Computed values

Q: What does rev-vdW-DF2 give for ordered W0.5Mo0.5O3 (Pm) (+3.6% biaxial strain in the (001) plane)?
A: The cell parameter a is 3.980 angstrom, the length of lattice vector b is 3.874 angstrom, the lattice constant c is 6.970 angstrom, the theoretical density is 5.997 g cm⁻³, the mean nearest-neighbor separation is 1.796 angstrom and the shortest Mo–neighbor distance in the first coordination shell is 1.681 angstrom.

Task: estimate the GGA-PBE result for HoFe10Si2 (Immm).
Answer: cell parameter a 4.732 angstrom, length of lattice vector b 8.280 angstrom and lattice constant c 8.332 angstrom

Task: estimate the GGA-PBEsol result for Sn2Si2CGe3 (Amm2) (+1.5% uniaxial strain along [010]).
Answer: cell parameter a 3.924 angstrom, length of lattice vector b 7.862 angstrom, lattice constant c 11.08 angstrom, theoretical density 5.085 g cm⁻³, mean nearest-neighbor separation 2.263 angstrom and shortest Sn–neighbor distance in the first coordination shell 2.363 angstrom

Q: What does r²SCAN give for Co6HfZr2Si6 (C2/m) (+1.6% biaxial strain in the (001) plane)?
A: The cell parameter a is 14.44 angstrom, the length of lattice vector b is 5.335 angstrom, the lattice constant c is 5.411 angstrom, the theoretical density is 7.246 g cm⁻³, the mean nearest-neighbor separation is 2.353 angstrom and the shortest Zr–neighbor distance in the first coordination shell is 2.854 angstrom.

Task: estimate the PBE+U result for K2MnNiF8 (P21/c).
Answer: cell parameter a 6.128 angstrom, length of lattice vector b 7.651 angstrom, lattice constant c 7.675 angstrom and β (conventional cell) 94.60 deg

Task: estimate the GGA-PBEsol result for ordered GaP0.875As0.125 (R3) (+2% biaxial strain in the (0001) plane).
Answer: cell parameter a 9.641 angstrom, lattice constant c 11.45 angstrom, theoretical density 4.593 g cm⁻³, mean nearest-neighbor separation 2.346 angstrom, shortest P–neighbor distance in the first coordination shell 2.325 angstrom and distance from P to its farthest first-shell neighbor 2.451 angstrom

Task: estimate the GGA-PBEsol result for Li3FeN2 (Ibam) (+2.4% uniaxial strain along [010]).
Answer: cell parameter a 4.745 angstrom, length of lattice vector b 9.624 angstrom, lattice constant c 4.605 angstrom, theoretical density 3.306 g cm⁻³, mean nearest-neighbor separation 1.984 angstrom and shortest N–neighbor distance in the first coordination shell 1.894 angstrom
In experiments on Li3FeN2 (Ibam), a = 4.872, b = 9.677, c = 4.792 Å (powder, X-ray diffraction, on the paper's own axes).

Q: What does GGA-PBEsol give for ordered Cd0.25Hg0.25Zn0.5S (P1) (Cm order with 46% unlike pairs)?
A: The cell parameter a is 3.949 angstrom, the length of lattice vector b is 6.831 angstrom, the lattice constant c is 6.927 angstrom, the theoretical density is 5.383 g cm⁻³ and the mean nearest-neighbor separation is 2.373 angstrom.

Q: What does GGA-PBE give for CrPt2Si3 (Pmc21)?
A: The cell parameter a is 3.438 angstrom, the length of lattice vector b is 9.047 angstrom and the lattice constant c is 5.447 angstrom.

Q: What does GGA-PBEsol give for ZnCdAl (P4mm) (-2% uniaxial strain along [110])?
A: The cell parameter a is 2.890 angstrom, the lattice constant c is 6.427 angstrom, the theoretical density is 6.336 g cm⁻³, the mean nearest-neighbor separation is 2.670 angstrom, the shortest Zn–neighbor distance in the first coordination shell is 2.677 angstrom and the distance from Zn to its farthest first-shell neighbor is 2.890 angstrom.

Task: estimate the GGA-PBEsol result for Al3P2As (C222) (+1.6% biaxial strain in the (001) plane).
Answer: cell parameter a 5.628 angstrom, length of lattice vector b 16.88 angstrom, lattice constant c 5.447 angstrom, theoretical density 2.796 g cm⁻³, mean nearest-neighbor separation 2.399 angstrom and shortest Al–neighbor distance in the first coordination shell 2.386 angstrom

Q: What does LDA give for zinc-blende FeN (F-43m)?
A: The cell parameter a is 4.140 angstrom, the theoretical density is 6.537 g cm⁻³ and the mean nearest-neighbor separation is 1.793 angstrom.
When it is measured, a = 4.33 Å (γ″, zincblende).